Computed values

DFT (PBEsol) gives the v_Rh^{0} defect in intermetallic Rh2Bi in Fm-3m (Rh-rich case, periodic cell with 24 atoms) a ΔEf of 0.03 eV.

When AlAs (F-43m) is measured, the electron affinity is 3.5 eV (300 K). DFT (PBE) gives the (11-20) surface of wurtzite aluminum arsenide (12.0 Å thin film) an E_vac − E_CBM of 3.69 eV.

PBE+D3(BJ) gives WNbS2Se2 in P-6m2 an a-axis length of 3.290 Å and a c of 12.27 Å.

DFT (PBEsol) gives the As_Se defect in CeRbOSe in Pmm2 (12.5% As-doped, at a (001) biaxial strain of +1.2% (ordered structure's axes)) a total spin magnetic moment of the cell of 6.984 Bohr magnetons and a largest atomic spin magnetic moment of 0.740 Bohr magnetons.

PBE+D3 gives the (11-20) surface of SnGe (tin germanide) in P3m1 (H-capped slab of thickness 8.6 Å) an E_vac − E_CBM of 3.92 eV.

As measured, ZrO2 (amorphous) has a mean surface energy of 0.7 J/m² (surface enthalpy, derived from experimental data). DFT (PBE) predicts that the (010) surface of ZrO2 in Pnma (6.8 Å film) (remark: doubtful: it includes the strain energy of another functional's geometry) has a surface energy γ of 1.31 J/m2.

PW91 gives the (111) surface of L12 Pt3Zn in Pm-3m (6.7 Å film) a calculated band-gap energy of 0.00 eV.

r2SCAN meta-GGA predicts that the v_Ga^{0} defect in Cu2ScGaO4 (copper scandium gallium oxide) in P-3m1 (supercell size: 32 atoms, reference: pure elements) has a ΔEf of 6.90 eV.

AM05 predicts that the (111) surface of C in Fd-3m (14.4 Å film, hydrogen-capped) (remark: doubtful: it includes the strain energy of another functional's geometry) has a surface energy γ relative to the bulk crystal and gas-phase H2 of -0.772 J/m2.

PET-OMat-S (machine-learned potential) predicts that CdZnSe2 (cadmium zinc selenide) in Pmc21 has a heat of formation of -0.66 eV atom⁻¹.

Experimentally, undoped SiC (6H, P63mc) has a band gap of 3.0 eV (UV-Vis-NIR transmission). DFT (PBE) gives the N_C defect (site 2 of 3) in 6H-silicon carbide (x_N = 16.7%) (remark: doubtful) a calculated maximum gap around the Fermi energy of 0.985 eV.

r2SCAN meta-GGA gives SrCa3Pd4In2 in P1 a density of states within about 0.4 eV of the Fermi energy of 0.410 states/eV per atom and an alloy formation enthalpy from the C2/c parent compounds Sr2Pd2In and Ca2Pd2In of 6.015 meV atom⁻¹.

DFT (PBEsol) predicts that the (11-20) surface of HfZrN2 (hafnium zirconium nitride) in P-6m2 (9.4 Å thin film) has a workfunction of 3.86 eV.

DFT (PBE) predicts that SnSiC2 in P3m1 has an a-axis length of 3.347 Å and a c of 22.05 Å.

PET-OMat-S (machine-learned potential) predicts that a 2D sheet of MoWTe2S2 has an enthalpy of mixing from the two-dimensional end members WMoTe4 and WMoS4 of the same structure type of -84.85 meV atom⁻¹.

DFT (PBE) predicts that Ta2Nb3C5 (tantalum niobium carbide) in R-3m has a density of states within about 0.4 eV of the Fermi energy of 0.349 states/eV per atom.

PBE0 gives the v_Ge^{0} defect in germanium nitride in I-43d (28 atoms/cell) a calculated energy of the lowest unoccupied state relative to the highest occupied state of 2.340 eV, a total spin magnetic moment of the cell of 4 Bohr magnetons and a largest atomic spin magnetic moment of 0.572 Bohr magnetons.

r2SCAN meta-GGA gives Ga6In6AsP2Sb9 in P1 an alloy formation enthalpy from the Cm parent compounds In2Ga2AsSb3 and In2Ga2PSb3 of 0.226 meV atom⁻¹.

DFT-LDA gives the Cl_O defect in disilicon dinitride oxide in Cmc21 (1 in every 6 substituted) a substitution energy E_sub of 6.69 eV.

DFT (PBE) predicts that InAlP2 in P3m1 has an a-axis length of 4.042 Å and a c of 6.656 Å.

When the (100) surface of Ga2O3 (C2/m) is measured, the electron affinity is 4 eV (single crystal, (100) face, photoemission spectroscopy). HSE06@PBE gives the (100) surface of beta-gallium oxide (11.9 Å thin film) an E_vac − E_CBM of 4.42 eV.

r2SCAN meta-GGA gives ScInN2 (scandium indium nitride) in C2/m an electron effective mass of 0.48 m₀.

r2SCAN meta-GGA predicts that Y2TaNbO8 (yttrium tantalum niobium oxide) in P2 has an electron effective mass of 3.78 m₀.

vdW-DF-cx predicts that Ti7C3N4 in R3m has a density of states within about 0.4 eV of the Fermi energy of 0.325 states/eV per atom.